Simulation summary

| Formula | Space group | System | expt. | Theory | Remark | Result |
|---|---|---|---|---|---|---|
| Si3GeO8 | R-3 | +3% biaxial strain in the (0001) plane | - | HSE06@PBE | - | calculated VBM–CBM gap 3.65 eV |
| C2 Hf1 Si1 | #186 | - | - | DFT (PBEsol) | - | electron band mass 0.31 m_0 |
| Si2 V1 Zr1 | #47 | at the lattice parameters of NbVSi$_2$ | - | optB88-vdW | - | mean density of states in a window of roughly ±0.2 eV centred on E$_F$ 0.671 states/eV per atom |
| ordered Hf$_{0.5}$Zr$_{0.25}$Ti$_{0.25}$S$_2$ | #111 | - | - | mBJ | doubtful | electron band mass 1.08 m_0 |
| Co3 Fe4 Ni1 | #65 | +0.75% axial strain in the [010] direction | - | DFT (PBEsol) | - | magnetic moment 2.15 μB/atom |
| monoclinic HfO$_2$ | - | - | - | WC | doubtful: it includes the strain energy of another functional's geometry | energy relative to the fluorite phase -70.55 meV per atom |
| C1 Hf5 Mo1 N5 | #156 | under an applied pressure of 8 GPa | - | DFT (PBE) | - | lattice parameter a 3.191 Å; unit cell dimension c 15.40 Å; volumetric mass density 13.09 g/cm3; average nearest-neighbor distance 2.232 Å |
| Cu1 Ga1 Mn6 N2 | #225 | - | - | DFT (LDA) | - | formation enthalpy -0.37 eV per atom |
| tetragonal ZrO$_2$ | - | +0.8% axial strain in the [100] direction | ZrO2 (tetragonal, P42/nmc): smallest direct gap = 5.87 eV (film, nanostructure, 5 nm layers in Al2O3 nanolaminate, Al2O3 absorption subtracted, optical transmission and reflection) | GW (G₀W₀@LDA) | - | calculated minimum vertical band gap 5.825 eV |
| Al1 Ga1 N1 P1 | #8 | - | - | DFT (r2SCAN) | - | volume per atom 15.1 Å³ per atom |
| Ga1 In2 N4 Y1 | #6 | -1% axial strain in the [001] direction | - | DFT (r2SCAN) | - | electron band mass 0.14 m_0 |
| B1 ScSb | - | +2% uniaxial deformation along [001], cell otherwise fixed | - | SevenNet-0 (machine-learned potential) | without LO-TO splitting | highest phonon wavenumber at q = 0 (without LO–TO splitting) 134 1/cm |
| Se3 Zr1 | #11 | +1% axial strain in the [010] direction | unstrained Se3 Zr1 (Se3 Zr1 type, P21/m): optical gap = 1.25 eV | r²SCAN+D3(BJ) | - | calculated VBM–CBM gap 0.69 eV |
| ordered WS$_{0.5}$Se$_{1.5}$ | #164 | P$\bar{3}$m1 chemical order, 20% hetero-pairs | - | rev-vdW-DF2 | - | volume per atom 20.2 Å³ per atom |
| ordered Ta$_{0.4}$Nb$_{0.6}$N | #166 | - | - | DFT (r2SCAN) | - | formation enthalpy -1.09 eV per atom |
| S3 Sb2 | #62 | - | - | PBE+D3(BJ) | without LO-TO splitting | highest phonon wavenumber at q = 0 (without LO–TO splitting) 325 1/cm |
| Al2 As1 Ga4 P5 | #8 | (001) biaxial strain, ε$_∥$ = +2%, ε$_⊥$ = 0 | - | DFT (PBEsol) | - | electron band mass 0.14 m_0 |
| In1 N1 Sn2 | #194 | at the lattice parameters of Ti$_2$InN | - | DFT (LDA) | - | mean density of states in a window of roughly ±0.2 eV centred on E$_F$ 0.265 states/eV per atom |
| B1 C1 Fe1 Tm1 | #76 | - | - | DFT (PBE) | - | lattice parameter a 3.723 Å; unit cell dimension c 14.38 Å |
| NiFe | R-3m | - | Fe0.5Ni0.5 (alloy, Fm-3m): ordered moment = 2.6 μB (for Fe, neutron diffraction and magnetometry) | DFT (PBE) | - | mean density of states in a window of roughly ±0.2 eV centred on E$_F$ 0.909 states/eV per atom; ⟨v$_F$⟩ 3.432 10⁵ m/s; spin polarization near E$_F$ -62.39 %; highest spin moment of any atom 2.551 Bohr magnetons; ΔE (vs. P4/mmm phase) 71.36 meV per atom |
| rutile-type FeF$_2$ | - | - | - | MACE-MPA-0 (machine-learned potential) | - | frequency of the lowest Γ-point optical mode (negative values denote imaginary frequencies) 71.69 1/cm |
| chromatite (CaCrO$_4$) | - | ε$_{biax}$ = +1.5% in the (001) plane | - | DFT (LDA) | - | calculated VBM–CBM gap 2.22 eV |
| Hf4ZrC2N3 | Imm2 | -0.5% biaxial strain in the (001) plane | - | MACE-MPA-0 (machine-learned potential) | - | strain energy per atom 1.112 meV per atom; avg. in-plane stress (+ = tension) -2.972 GPa |
| Tl2InSbS4 | P-42c | - | - | DFT (r2SCAN) | - | orientationally averaged effective hole mass (harmonic average) 0.653 m_0 |
| Ca1 In2 Se4 | #82 | - | - | PET-MAD-S 1.6+D3(BJ) (machine-learned potential) | without LO-TO splitting | highest phonon wavenumber at q = 0 (without LO–TO splitting) 230 1/cm |
| TaVP2 | C2 | -1% biaxial strain in the (001) plane | - | PET-OMAD-S (machine-learned potential) | - | strain energy per atom 4.042 meV per atom; avg. in-plane stress (+ = tension) -4.631 GPa |
| cristobalite SiO$_2$ | #92 | - | volume = 14.36 Å³/atom (301 K, diffraction) | non-SCC DFTB (tight binding) | - | volume per atom 13.5 Å³ per atom |
| La1 Pd2 Sb2 | #129 | (100) biaxial strain, ε$_∥$ = +1%, ε$_⊥$ = 0 | - | DFT (r2SCAN) | - | average nearest-neighbor distance 2.820 Å; minimum distance from Sb to its nearest neighbors 2.629 Å; distance from Sb to its farthest first-shell neighbor 2.714 Å |
| KBiTi2O6 | Pmm2 | - | - | RPBE | doubtful: it includes the strain energy of another functional's geometry | formation enthalpy -2.28 eV per atom |
| Ta5MoC6 | C2/m | - | - | DFT (LDA) | - | mean density of states in a window of roughly ±0.4 eV centred on E$_F$ 0.338 states/eV per atom |
| NaScTi2O6 | I-42m | - | - | DFT (PBE) | - | calculated minimum vertical band gap 2.084 eV |
| NbMoS3Se | P3m1 | - | - | rev-vdW-DF2 | - | mean density of states in a window of roughly ±0.2 eV centred on E$_F$ 0.457 states/eV per atom |